Computed values

| compound | space group | case | functional | remark | result | measured |
|---|---|---|---|---|---|---|
| orthorhombic Ta2O5 | Cmmm | Sn replacing Ta, with 8.33% tin | HSE06 | - | calculated widest gap near the Fermi level 3.718 eV; calculated gap between filled and empty levels 0.000 eV | undoped Ta2O5 (Amm2): band gap 4.0 eV (powder, diffuse reflectance) |
| rhombohedral PdNi3GeSi3 | R3 | Au replacing Pd, 1/4 substitution | r2SCAN | - | substitution energy 2.2 eV | - |
| monoclinic PtNiCu6 | C2/m | neutral Pt-on-Cu antisite defect (next to 8 Cu, 3 Ni and 1 Pt), simulation box of 32 atoms | HISS | - | density of states within about 0.4 eV of the Fermi level 0.256 states/eV per atom | - |
| monoclinic In3GaTe2Se2 | Pm | 2D sheet, layer count 1 | HSE06+D3 | doubtful | ionization energy 6.1 eV | - |
| Ta4Cr | - | (100) film, about 7 Å thick ({210} on the underlying cubic axes), with Nb for the outermost Ta | HSE06 | - | density of states within about 0.2 eV of the Fermi level 0.768 states/eV per atom | - |
| hexagonal V4AuAsN2 | P-6m2 | (11-20) surface plane, slab thickness = 4.5 Å | r2SCAN+SOC | - | work function 4.4 eV | - |
| monoclinic NbMoAs4 | P2/m | - | HSE06 | - | calculated band gap 0.0 eV | - |
| hexagonal SrZn5 | P6/mmm | - | HSEsol | - | density of states within about 0.4 eV of the Fermi level 0.330 states/eV per atom | - |